Formula  Space group  System  Functional  Remark  Result  expt.
Fe$_{5}$O$_{6}$(OH)$_{2}$  Imm2  -  r²SCAN  -  formation energy -1.46 eV/atom  -
CoPt$_{2}$O$_{6}$  P-31m  -  r²SCAN  -  magnetic moment 0.00 μB/atom  -
SrCu$_{3}$O$_{4}$  Pm-3n  -  r²SCAN  -  largest atomic moment 0.51 μB; magnetisation 0.00 T; lead of parallel spins over the best other order -44 meV per magnetic atom  -
Sr$_{6}$Lu$_{17}$AgO$_{32}$  P1  -  HSE  -  density 8.82 g/cm³; energy above competing phases 37 meV/atom  -
Cu(OH)F  P2$_{1}$  -  r2SCAN+rVV10  -  largest atomic moment 0.67 μB; lead of parallel spins over the best other order -38 meV per magnetic atom  -
CsNaSiF$_{6}$  F-43m  -  r2SCAN0  -  theoretical least direct gap 10.65 eV; density 3.42 g/cm³; energy above competing phases 73 meV/atom  -
YCuBi2  P4/nmm  -  r²SCAN  -  shear modulus 16 GPa; Young's modulus 44 GPa  -
PbMgO$_{3}$  R3c  -  r²SCAN  -  density 7.70 g/cm³; energy above competing phases -11 meV/atom; cohesive energy 4.40 eV/atom  -
K2V3O8  P4bm  -  r2SCAN+rVV10  -  formation energy -2.61 eV/atom  -
LiRhRuI$_{6}$  P312  NSP calculation  r2SCAN+rVV10  -  volume 29.8 Å³/atom  -
LiCoNbO$_{4}$  Cmc2$_{1}$  -  r2SCAN+U  -  density 4.84 g/cm³; energy above competing phases 30 meV/atom  -
FeIrF$_{6}$  R-3  -  r²SCAN  -  theoretical least direct gap 0.95 eV  -
CsLiHg$_{2}$Br$_{6}$  P1  -  DD-RSH-CAM with spin-orbit coupling  -  theoretical excess of the least direct gap over the band gap by DD-RSH-CAM 0.00 eV  -
C15 HfCo$_{2}$  -  -  GGA-PBE  -  magnetic moment 0.41 μB/atom  -
CuH  P63mc  -  r²SCAN  -  volume 7.9 Å³/atom  volume 8.36 Å³/atom (diffraction)
Hf$_{2}$SnS$_{6}$  P-3m1  NSP calculation  GGA-PBE  -  density 4.60 g/cm³; cohesive energy 4.99 eV/atom  -
ZnMnCl$_{4}$  P2/m  -  r2SCAN+U+rVV10  -  theoretical least direct gap 3.85 eV  -
EuZn$_{2}$As$_{2}$  P-3m1  -  r²SCAN  the magnetic order is undecided  largest atomic moment 6.83 μB; magnetisation 0.75 T; size of the spin polarisation at Fermi level 86 %; lead of parallel spins over the best other order 2 meV per magnetic atom  ordered moment 7.33 μB (single crystal, for Eu, 4 K, single-crystal neutron diffraction), saturation moment per atom 1.4 μB (trigonal, single crystal, 2 K, VSM magnetization)
CoFe3O6  Cm  -  r2SCAN+U  -  largest atomic moment 3.89 μB; magnetisation 0.11 T; lead of parallel spins over the best other order -266 meV per magnetic atom  -
LaHfTaO$_{6}$  Cm  -  HSE  -  formation energy -3.31 eV/atom  -
Li$_{2}$Fe$_{2}$(PO$_{4}$)(P$_{2}$O$_{7}$)  Amm2  -  r2SCAN+U  -  magnetic moment 0.00 μB/atom  -
Ca3PtI4  P-3m1  -  rev-vdW-DF2  -  magnetic moment 0.00 μB/atom  -
BiPO$_{4}$  P2$_{1}$/m  -  GGA-PBE  -  magnetic moment 0.00 μB/atom  -
Pd$_{3}$Pb$_{2}$S$_{2}$  Imma  -  r²SCAN  -  volume 20.9 Å³/atom  -